DFT results

Task: estimate the PBE0@PBE result for the (100) surface of tetragonal YOCl [P4/nmm] (5.9 Å film).
Answer: calculated Eg 5.66 eV

Task: estimate the PBE result for SnGe2Si21 [Cmm2].
Answer: ΔHf 0.13 eV atom⁻¹

Q: What does PBEsol give for NiWO4 (nickel tungsten oxide) [P2/c, no. 13]?
A: The largest atomic spin magnetic moment is 1.506 μB.
As measured, it has an ordered moment of 2.25 μB (single crystal, for Ni, single-crystal neutron diffraction).

Q: What does CHGNet 0.3.0+D3(BJ) (machine-learned potential) give for Cd4STe3 [P-43m, no. 215]?
A: The V/N is 32.1 Å³ per atom.

Q: What does r2SCAN give for a sheet of Ga6S3Se2Te (remark: doubtful)?
A: The VBM depth below vacuum is 6.26 eV.

Task: estimate the PBE result for hexagonal diamond elemental silicon [P6_3/mmc, no. 194].
Answer: lattice constant a 3.851 Å, lattice parameter c 6.366 Å, calculated density 2.281 g/cm^3, mean NN distance 2.364 Å and average distance from Si to its 4 nearest neighbors 2.368 Å
In the lab, Si (P63/mmc) shows a = 3.8, c = 6.28 Å (δ, hP4, metastable, decompressed from β-Si). In the lab, Si (Fd-3m) shows a density of 2.3 g/cm³ (bulk).

Q: What does PBE+D3(BJ) give for a sheet of AgP2SbSe6 [C2] (1 layer)?
A: The cleaving energy is 0.32 J m⁻².

Q: What does PBEsol+D3(BJ) give for Cd6SSe5 [Cm, no. 8]?
A: The calculated maximum bandgap in the neighbourhood of the Fermi energy is 0.494 eV and the calculated HOMO-LUMO gap is 0.494 eV.

Task: estimate the HSE06@PBE result for the (11-20) facet of CdAs2O6 (cadmium metaarsenate) [P-31m, no. 162] (thickness t = 9.8 Å).
Answer: calculated Eg^dir 3.150 eV

Task: estimate the RPBE+D3 result for the (11-20) surface of In2GaSb3 [P3m1] (9.0 Å film).
Answer: EA 3.52 eV

Task: estimate the PBE+D3(BJ) result for the (010) surface of InGa2N3 [Cm] (10.0 Å film).
Answer: calculated Eg 0.88 eV

Task: estimate the MACE-MPA-0 (machine-learned potential) result for Co3FeNi6Ru2 [Cm, no. 8].
Answer: vt (polycrystal) 3.242 km/s and elastic-constant Debye temperature TD 475.4 K